Calculated properties

crystal; space group; case; functional; remark; result; experiment
Sr3IrCrO6; R-3c; -; PBE+U; -; maximum atom-resolved spin moment 3.000 μ_B; -
Ga2NP; P3m1, no. 156; -1% biaxial strain in the (0001) plane; revTPSS; -; N(E) within ~0.2 eV of E_F 0.089 states/eV per atom; -
rutile cobalt fluoride; -; -; r²SCAN0; -; "calculated minimum direct energy gap 6.570 eV; maximum atom-resolved spin moment 2.810 μ_B"; ordered moment 2.57 μB (rutile, powder, for Co, neutron diffraction)
body-centered cubic tantalum metal; -; -; DFT-PBEsol; -; incompressibility 207 GPa; bulk modulus 196.3 GPa (bcc, polycrystal, 298 K)
ordered InGa0.5Al0.5O3; R3, no. 146; -; DFT-PBEsol; -; Debye characteristic temperature from elastic data 539.0 K; -
Br5CoCs3; I4/mcm, no. 140; -; DFT-PBE; -; net magnetization 0.33 Bohr magnetons per atom; -
ordered Hf0.5Ti0.5B; Pmc2_1, no. 26; -; DFT-PBE; -; N(E) within ~0.2 eV of E_F 0.494 states/eV per atom; -
BF4InSe; F-43m, no. 216; -; DFT-r2SCAN; -; lowest Γ-point phonon frequency excluding acoustic modes (imaginary reported as negative) -62.77 cm-1; -
SiSSe; I212121; -; HSE06@PBE; -; calculated minimum direct energy gap 3.514 eV; -
ordered CdTe0.5S0.5; P4/mmm, no. 123; -; DFT-PBE; -; "elastic constant C13 34.76 GPa; elastic constant C33 99.33 GPa; elastic constant C44 23.43 GPa; ν_H 0.297; longitudinal wave velocity of the polycrystalline aggregate 3.799 km s⁻¹; transverse acoustic velocity v_T in polycrystalline form 2.041 km s⁻¹"; -
ordered PbS0.9Se0.1; C2/m, no. 12; +4.5% uniaxial strain along [001]; DFT-r2SCAN; doubtful: the cell's symmetry or starting geometry may have kept it from a lower structure; calculated band gap E_g 0.39 eV; -
MgZn2O3; P3m1; +2.25% biaxial strain in the (0001) plane, other dimensions held; rigid-ion Morse (force field); -; "elastic strain energy 11.42 meV per atom; average in-plane normal stress (+ tensile, − compressive) 6.548 GPa"; -